Compound	Space group	Case	Method	Remark	Calculated band gap [eV]	measured
ScInN2	P4/mmm	-	SCAN	-	0.90	-
GaAlO<sub>3</sub>	Cm	(010)-plane biaxial strain: -3%, cell clamped out of plane	HSE06@PBE	-	5.30	GaAlO3 (alloy, R-3c): band gap 6.45 eV (film, XPS energy-loss onset)
LuNbO<sub>4</sub>	P2/c	+0.75% equibiaxial strain in (001)	PBEsol	-	3.34	-
Sr<sub>3</sub>SeTe<sub>2</sub>	P-6m2	-	PBEsol+D3(BJ)	-	1.71	-
Ca3WO6	R-3	+1% biaxial strain in the (0001) plane	PBEsol	-	3.36	unstrained Ca3WO6 (P21/c): band gap 3.6 eV (powder, diffuse reflectance)
Ga<sub>2</sub>BiAlO<sub>6</sub>	Cm	-	PBEsol	-	2.07	-
CaAgCoAs<sub>2</sub>	I-4m2	-0.75% equibiaxial strain in (110)	PBEsol	not the ground state	0.00	-
ZrSSe	P3m1	in the MoSSe lattice	PBE+D3(BJ)	-	0.00	unstrained ZrSSe (alloy, P-3m1): band gap 1.32 eV (optical absorption)
CdCoO<sub>3</sub>	P4/mmm	-	WC	-	0.00	-
TaNb<sub>2</sub>HfC<sub>3</sub>	R3m	-	PBE	-	0.00	-
BaPO<sub>3</sub>	P2<sub>1</sub>/c	under uniaxial strain of +3% in the [100] direction	rSCAN	-	5.74	-
HfTi<sub>2</sub>NbN<sub>4</sub>	Pmm2	1.5 GPa	r²SCAN+rVV10	-	0.00	-
CdHg<sub>3</sub>Zn<sub>2</sub>S<sub>6</sub>	P3m1	-	PBE	-	0.21	-
NbMo<sub>3</sub>S<sub>8</sub>	P-6m2	under uniaxial strain of -1.5% in the [0001] direction	GFN1-xTB (tight binding)	doubtful: it relaxed to a cell whose proportions differ from the given one's by over 8%	0.00	-
MgZnO<sub>2</sub>	P3m1	P3m1-ordered, unlike-pair fraction 12%	PBE	-	1.35	Mg0.5Zn0.5O (alloy): band gap 4.5 eV (film, metastable solid solution)
PdCoGaAl	P4mm	8 GPa	PBEsol	-	0.00	-
GaAl<sub>2</sub>P<sub>3</sub>	P3m1	-	PBEsol	-	1.43	-
BiNb<sub>2</sub>AsS<sub>4</sub>	P-3m1	-	WC	-	0.00	-
CaZnO<sub>2</sub>	P-4m2	-1.5% equibiaxial strain in (001)	RPBE+D3+U	-	1.93	-
Ag3AsSe4	I-42m	-	PBE	-	0.00	-
InAlBi<sub>2</sub>	Amm2	-	PBEsol	-	0.00	-
Sr<sub>2</sub>Br<sub>3</sub>I	P-6m2	(10-10)-plane biaxial strain: +2.25%, cell clamped out of plane	HSE06@PBE	-	3.98	-
CdZnSSe	Pmm2	-	HSE06@PBE	-	1.94	Cd0.5Zn0.5S0.5Se0.5 (wurtzite, P63mc): band gap 2.43 eV (film, 300 K, optical transmission)
CaSn3Se2S2	P4/mmm	-	r²SCANh	-	0.00	-
In3Ga5Te3Se5	P3m1	-	WC	-	0.00	-
ScMn2Sb2	P-3m1	+2.4% biaxial strain in the (0001) plane	AM05	-	0.00	-
AlBN2	R3m	at 5 GPa	PBEsol	-	3.00	-
Bi<sub>2</sub>FeAlO<sub>6</sub>	R3	[1-100], [0001] shear strain component = +2.25%	PBEsol	doubtful	0.73	-
LiAuSb	F-43m	+3% uniaxial strain along [110], other dimensions held	PBE	-	0.00	-
Ti<sub>2</sub>Ta<sub>2</sub>Ru<sub>5</sub>Ni	P4mm	-	r2SCAN	-	0.00	-
HfZr<sub>2</sub>TiO<sub>8</sub>	P-42m	under uniaxial strain of +0.75% in the [001] direction	PBE	-	3.43	-
Al<sub>3</sub>P<sub>2</sub>As	P3m1	-	GW (G₀W₀@PBE)	-	1.98	-